1. rhombohedral AlRhRu3TiZrSi (R3m), temperature: 300: HSE06 hybrid DFT lattice thermal conductivity in its best direction at 300 K by the Boltzmann equation in HSE06 18.77 W/(m K), mean lattice thermal conductivity with one isotope of each element at 300 K by the Boltzmann equation in HSE06 20.06 W/(m K), share of the heat-carrying phonons' scattering that is by four-phonon collisions at 300 K by the Boltzmann equation in HSE06 3.0 %, free path beyond which half of the heat is carried at 300 K by the Boltzmann equation in HSE06 40.2 nm, lattice thermal conductivity along a at 300 K by the Boltzmann equation in HSE06 18.07 W/(m K), lattice thermal conductivity along b at 300 K by the Boltzmann equation in HSE06 18.07 W/(m K)
2. monoclinic Mo3O7F2 (C2): r2SCAN meta-GGA contrast of the reflectance between polarisations at 555 nm 0 points
3. rhombohedral PtTe2 (platinum ditelluride) (R-3m): HSE06, intrinsic part, bands filled at 300 K spin Hall conductivity in HSE06 41 ħ/e S/cm, spin Hall conductivity in HSE06 with the spin along its own flow 23 ħ/e S/cm
4. Y3ZrO6 (R-3), (21-31) surface: r2SCAN+rVV10 (remark: may be polar) surface energy 1.29 J/m2
5. rhombohedral LiNO3 (lithium nitrate) (R-3c): HSE06 hybrid DFT calculated band gap 5.11 eV
6. orthorhombic AlZnNOF6(010) surface (Imma): r2SCAN+rVV10 (remark: perhaps lowered by a distortion) surface energy 0.39 J/m2
7. monoclinic BeZnSi2N4 (P2_1): HSE06 hybrid DFT volume 9.3 Å³/atom
8. monoclinic NaVO3 (sodium vanadium trioxide) (Cc), (010) surface plane: r2SCAN+rVV10 ionization energy 6.95 eV
9. KVO2 (C2/m): r2SCAN+U shear modulus 72 GPa, Young's modulus 180 GPa
10. cubic Fe3V(100) surface (Fm-3m): r2SCAN meta-GGA surface energy 2.84 J/m2
11. orthorhombic Mo2O11P2 (Fmm2), temperature: 300: Boltzmann equation in r2SCAN+U mean lattice thermal conductivity in r2SCAN+U at 300 K 2.00 W/(m K), mean width of the phonons, as a share of their frequency, at 300 K by the Boltzmann equation in r2SCAN+U 4.41 %, share of the lattice thermal conductivity that is tunnelling between modes at 300 K by the Boltzmann equation in r2SCAN+U 35.82 %
12. hexagonal CuLiSb(10-13) surface (P6_3mc): r2SCAN meta-GGA (remark: perhaps lowered by a distortion) surface energy 0.56 J/m2
13. marcasite-type nickel diantimonide: r2SCAN, for the best-conducting or the mean polarisation (remark: above a zero of ε1 at 1.00 eV that is too damped to count) energy of the lowest plasmon for the best-conducting or the mean polarisation 17.03 eV
14. orthorhombic Sn2Y (Cmcm): rev-vdW-DF2 energy of formation -0.67 eV/atom; vs measured: formation enthalpy -195 kJ/mol (give or take 0.043, at room temperature, by calorimetry)
15. rhombohedral MgBiO3 (R3): r2SCAN meta-GGA net moment 0.00 μB/atom
16. monoclinic Gd2O3 (C2/m): r2SCAN, with HSE06's ε∞ highest vibration at Γ, with the longitudinal shift 616 cm⁻¹, largest principal refractive index 2.03
17. orthorhombic ZnYCsS3 (Cmcm): GGA-PBEsol density 4.04 g/cm³
18. cubic ZrSBr (F-43m): r2SCAN meta-GGA net moment 0.00 μB/atom
19. rhombohedral ordered CuGa0.4Al0.6O2 (R-3m): r2SCAN meta-GGA bulk modulus 183 GPa
20. trigonal MoAsTe2 (P-3m1): r2SCAN+rVV10 density 6.91 g/cm³, energy above competing phases 1 meV/atom, cohesive energy 3.75 eV/atom
21. tetragonal V5TiB8 (P-4m2): phonons alone in r2SCAN, at 300 K mean free path of electrons at 300 K in r2SCAN 11.5 nm
22. tetragonal ThBiY2O4 (P4/mmm): r2SCAN, from the optical spectrum plasma energy of the free electrons 3.96 eV
23. Ca2Al3O6 (I-43m): r2SCAN meta-GGA mean linear thermal expansion at 300 K in the full quasi-harmonic approximation by r2SCAN 3.9 10⁻⁶/K, share of the positive part of the expansion at 300 K that modes with a negative Grüneisen parameter cancel, by r2SCAN 29 %
24. GeSi15C16 (I-43m), temperature: 300: Boltzmann equation in r2SCAN mean width of the phonons, as a share of their frequency, at 300 K by the Boltzmann equation in r2SCAN 0.14 %
25. orthorhombic V3BC2 (Cmcm), spin-orbit: if heavy: isotropic Eliashberg theory in r2SCAN superconducting temperature by isotropic Eliashberg theory 2.1 K
26. trigonal SnSi5 (P-3m1): r2SCAN meta-GGA energy of formation 0.10 eV/atom
27. tetragonal Zn2K2As2Br(105) surface (I4/mmm): r2SCAN meta-GGA work function 4.06 eV
28. cubic Os2TiSc(110) surface (Fm-3m): GGA-PBEsol work function 4.37 eV
29. monoclinic GaVO4 (gallium orthovanadate) (C2/m): r2SCAN+U bulk modulus 161 GPa
30. Hg3Se2S (C2): r2SCAN+rVV10 energy of formation -0.25 eV/atom
31. trigonal PtOsRe8 (P-3m1): r2SCAN meta-GGA volume 14.6 Å³/atom
32. tetragonal ZnCu2LiTe4 (I-42m): r2SCAN+rVV10 contrast of the reflectance between polarisations at 633 nm 8 points